Computed values

Calculations on the cerium tantalum nitride Ce3Ta2N6 (space group I4/mmm) with r²SCAN yield a calculated bandgap of 0.00 eV. With r2SCAN+U+rVV10, we obtain for the platinum vanadium oxide PtVO4 (space group Cmmm) a ΔE_f of -1.61 eV per atom. With BEEF-vdW, we obtain for the bismuth gold oxide Bi4Au3O12 (space group Im-3) (compare: mixture) an E_f (BEEF-vdW) of -0.681 eV per atom, a BEEF-vdW ensemble standard deviation of the formation energy of 0.180 eV per atom, an uncertainty in the energy above the competing-phase mixture of 18 meV atom⁻¹ and an ensemble probability of stability against decomposition into its competing phases of 5 %. Calculations on IrAg8 (space group I4/mmm) with r²SCAN yield an average volume per atom of 16.8 Å3/atom. With PBEsol, we obtain for Fe13Ge2 (space group P-1) a net magnetization of 1.82 μ_B/atom. With r²SCAN, we obtain for the (111) surface of Ti2Fe3Pt3 (space group Pmmm) a workfunction of 4.36 eV. With r²SCAN, we obtain for the strontium rhenium oxide SrReO4 (space group Pbcn) a ΔE_f of -2.35 eV per atom. With r2SCAN+rVV10, we obtain for CsPt2S3 (space group R-3m) a shear modulus μ of 18 GPa and a Young's modulus of 47 GPa. With r²SCAN, we obtain for Cu2S (space group P43212) an average volume per atom of 14.6 Å3/atom. When it is measured, the volume is 15.02 Å³/atom (diffraction). Calculations on Ba3Sn2 (space group P4/mbm) with r²SCAN yield a density ρ of 4.99 g cm⁻³, a formation energy with respect to competing phases of 93 meV atom⁻¹, a cohesive energy per atom of 3.22 eV per atom and a density of states at the Fermi energy of 1.00 per eV per atom. Calculations on a (10-1)-oriented surface of yttrium vanadium oxide Y5V2O12 (space group P-1) with r2SCAN+U yield a workfunction of 4.11 eV. With r2SCAN+rVV10, we obtain for a (001)-oriented surface of lithium beryllium iodide Li2BeI4 (space group I-4) a surface energy γ of 0.27 J/m2.